Calculated properties

According to PET-OMat-S (machine-learned potential), AuGeLiZn2 in I4mm has a C11 of 37.99 GPa, a C12 of 64.40 GPa, a C13 of 50.73 GPa, a C33 of 158.8 GPa and a C44 of 12.86 GPa. According to HSE06+D3(BJ), Nb2ZrSe6 in C2/m has a volume per atom of 21.7 Å³ per atom. At the rev-vdW-DF2 level, InS2Sb3Te4 in Pm (biaxial ε∥ = +1%, (001) plane) shows a total energy per atom referenced to zero strain of 1.089 meV per atom and a half-trace of the in-plane stress tensor (compression negative) of 0.589 GPa. According to PBEsol, Eu2BiSb2 in Immm (+2% uniaxial strain along [010]) has a total magnetic moment per atom of 2.71 μB/atom. At the rev-vdW-DF2 level, MnTe2 in R-3m shows a volume per atom of 25.3 Å³ per atom. Experimentally, MnTe2 (Pa-3) has a volume of 27.89 Å³/atom (diffraction). At the r2SCAN level, Al4GaMn5 in P4/mmm shows a mass per unit volume of 5.415 g cm⁻³, an average nearest-neighbor distance of 2.618 angstrom, a lattice parameter along the a axis of 3.042 angstrom, a lattice constant c of 14.99 angstrom and an average nearest-neighbor distance at the 8-coordinate Mn site of 2.622 angstrom. According to MN12-SX, ScRuZn5 in P4/mmm has a theoretical VBM–CBM gap of 0.00 eV. According to r2SCAN, GaInN4Sc2 in Ima2 (at a pressure of 5 GPa) has a theoretical min. direct gap of 2.518 eV.